1. cubic BiNa3S4 [No. 217]: DFT-PBEsol hole effective mass (harmonic mean over directions) 0.918 m_e, second-order elastic constant C11 43.08 GPa, second-order elastic constant C12 14.99 GPa, second-order elastic constant C44 -3.70 GPa
2. rhombohedral AgBa2 [No. 166]: DFT-r2SCAN in-plane ρ0 × λ (⊥ c) 26.95 10⁻¹⁶ Ω m², c-axis resistivity–mean free path product 19.47 10⁻¹⁶ Ω m²
3. tetragonal SnMgPb2Te4 [No. 99]: vdW-DF3-opt2 heat of formation -0.46 eV/atom
4. HfW2AlN4 [P3m1]: DFT-r2SCAN density of electronic states g(E) within roughly 0.2 eV on either side of the Fermi level 0.547 states/eV per atom
5. BaHSBr [P63mc]: DFT-PBEsol mean atomic volume 28.5 Å3/atom
6. orthorhombic Au5Co [No. 65]: DFT-HSE06 (remark: not the ground state) mean atomic volume 16.9 Å3/atom
7. trigonal Cd2Ba2O2SeTe [No. 156]: DFT-PBEsol (remark: without LO-TO splitting) highest-frequency Γ mode without LO–TO splitting 495 1/cm
8. orthorhombic Ga5As4Bi [No. 44]: DFT-PBEsol mean atomic volume 24.3 Å3/atom
9. tetragonal ZnGa3Ir4 [No. 123]: DFT-r2SCAN heat of formation -0.43 eV/atom
10. tetragonal B2NP [No. 115]: LDA (VWN) electron effective mass m* 0.28 m_e
11. orthorhombic BiSeCl [No. 36]: rVV10 theoretical bandgap energy 1.10 eV
12. hexagonal AlB2N3 [No. 186], (0001) biaxial strain, ε = -1.5%: DFT-PBEsol (remark: without LO-TO splitting) highest-frequency Γ mode without LO–TO splitting 1248 1/cm
13. Ca2AgZn [P4/mmm]: DFT-HSE06 (remark: without LO-TO splitting) highest-frequency Γ mode without LO–TO splitting 181 1/cm
14. hexagonal Al6ZrSc2 [No. 191]: DFT-r2SCAN cell length a 7.687 angstrom, unit-cell edge length c 3.184 angstrom, mass per unit volume 3.496 g/cm3, average nearest-neighbor distance ⟨dNN⟩ 2.708 angstrom
15. orthorhombic MgLi2Cl2Br2 [No. 65]: DFT-r2SCAN (remark: doubtful) hole effective mass (harmonic mean over directions) 0.935 m_e
16. orthorhombic CN [No. 58]: optB88-vdW (remark: without LO-TO splitting) highest-frequency Γ mode without LO–TO splitting 1304 1/cm; vs expt.: CN (Pbca): highest zone-centre phonon = 2340 cm⁻¹ (20 K, Raman spectroscopy)